{"formula": "ZnSiN2", "sg": "R3m", "xc": "PBEsol", "volume [Å³ per atom]": 10.5}
{"formula": "cubic Laves phase ZrNi2", "xc": "PBEsol", "volume [Å³ per atom]": 13.4, "expt.": "volume 13.84 Å³/atom (diffraction)"}